Calculated properties

| Formula | Symmetry | System | observed | Theory | Remark | Result |
|---|---|---|---|---|---|---|
| Sb2 Se1 Te2 | Cm, monoclinic | freestanding sheet, 1 layer | bulk Sb2 Se1 Te2 (alloy, R-3m): band gap 0.24 eV (300 K, infrared transmission) | DFT-LDA | - | calculated E$_g$ 0.6 eV |
| wurtzite CuCl | P63mc | (11-20) surface, 3.8 Å film | bulk CuCl (F-43m): band gap 3.35 eV (298 K, direct) | DFT (PBE) | - | calculated E$_g$ 1.6 eV |
| ordered In$_{0.4}$Al$_{0.6}$N | R-3m, rhombohedral | Ti$_{In}$ center, 1 in 8 | - | DFT (PBE) | - | unit-cell edge length a 3.043 Å; lattice constant c 37.86 Å; mean dopant-site bond length (CN = 6) 2.229 Å; relative variation of the volume per atom -1.264 % |
| Bi2SeTe2 | R3m | sheet, 1 layer | - | HSE06@PBE | doubtful | E$_{vac}$ − E$_{CBM}$ 4.6 eV |
| Br1 Ca2 N1 | R-3m, rhombohedral | - | - | HSE06@PBE | - | calculated lowest direct band-gap energy E$_{dir}$ 3.753 eV |
| Co2 Ge1 Ni1(110) surface | Fm-3m, cubic | 4.0 Å film | - | DFT (PBEsol) | - | average nearest-neighbor distance 2.386 Å; film thickness measured between the outermost atomic centers 2.346 Å; shortest interatomic distance 2.369 Å |
| ordered NiSi$_{0.5}$Ge$_{0.5}$(010) surface | Pmc2$_1$, orthorhombic | 11.3 Å film | - | MACE-MPA-0 (machine-learned potential) | - | surface energy per unit area 1.9 J/m^2 |
| Ga1 In1 O3(0001) surface | R-3, rhombohedral | 18.8 Å film | - | DFT (PBE) | doubtful: it includes the strain energy of another functional's geometry | surface energy per unit area 1.1 J/m^2 |
| Se2 Ta1 | P6$_3$/mmc, hexagonal | freestanding sheet, 1 layer | - | r2SCAN meta-GGA | - | average DOS within approximately ±0.2 eV of the Fermi level 0.771 states/eV per atom |
| Ti | - | thin (11-20)-oriented layer, about 9 Å thick, with Ta for the outermost Ti | - | rSCAN | - | calculated E$_g$ 0.0 eV |
| In2AlP2As | P3m1 | (11-20) surface, 8.3 Å film | - | DFT (PBE) | - | IP 5.3 eV |
| epsilon-InSe | P-6m2, hexagonal | neutral H$_{i}$ center, under -2% of biaxial strain in the (0001) plane, 32-atom cell | - | revPBE+D3(BJ) | doubtful: the moment doesn't fit the electron count, so bands are partly filled on this k-mesh | total spin moment m$_s$ of the cell 0.555 Bohr magnetons; largest on-site spin moment 0.026 Bohr magnetons |
| GeBi2Sb2Te7 | P3m1 | Pb substituting for Bi (site 1 of 2), 1 in 6 | - | r2SCAN meta-GGA | - | calculated widest band gap in the vicinity of the Fermi level 0.266 eV; calculated highest occupied to lowest unoccupied eigenvalue gap 0.000 eV |
| Ba3 O5 Ti1 | I4/mcm, tetragonal | - | - | PBE0 | - | calculated E$_g$ 4.9 eV |
| Ga1 Se1 | - | freestanding sheet | - | PBE+D3 | - | IP 5.8 eV |
| Mo2 Nb1 Se8 W1 | P-6m2, hexagonal | As$_{Se}$ center (site 4 of 4), 1 in 24 | - | rev-vdW-DF2 | - | average DOS within approximately ±0.4 eV of the Fermi level 0.367 states/eV per atom |
| K2TaNbO6 | C2 | Cl substituting for O (site 1 of 5), 1 in 18 | - | DFT (PBEsol) | doubtful: the cells may differ in a second way, such as a distortion that only some of them made, so their differences needn't come from the stated change | substitutional energy 2.6 eV |
| Ag1 Co1 Cu2(11-20) surface | P-6m2, hexagonal | 6.5 Å film | - | DFT (PBEsol) | - | average DOS within approximately ±0.2 eV of the Fermi level 0.706 states/eV per atom; spin polarisation near the Fermi level -48.24 %; largest on-site spin moment 1.753 Bohr magnetons |
| Zr5HfCN5 | P3m1 | S substituting for N (site 1 of 5), 1 in 15 | - | DFT (PBEsol) | - | substitutional energy 2.1 eV |
| SrZn13 | Fm-3c | neutral Zn vacancy (12-fold site), 28-atom cell, Zn-rich | - | DFT (PBEsol) | - | formation energy E$_f$ 0.1 eV |
| anti-rutile Ti$_2$N(001) surface | - | 6.1 Å film | - | r2SCAN meta-GGA | - | work function 3.1 eV |
| As2 W1 | C2/m, monoclinic | - | - | PET-MAD-S 1.6 (machine-learned potential) | - | atomic volume 17 Å³/atom |
| Mo1 Ni1 P2(10-10) surface | P6$_3$/mmc, hexagonal | 14.5 Å film | - | optB88-vdW | doubtful: it includes the strain energy of another functional's geometry | surface energy per unit area 1.9 J/m^2 |
| B3 AlP(110) surface | - | 11.6 Å film | - | r2SCAN meta-GGA | doubtful: it includes the strain energy of another functional's geometry | surface energy per unit area 1.0 J/m^2 |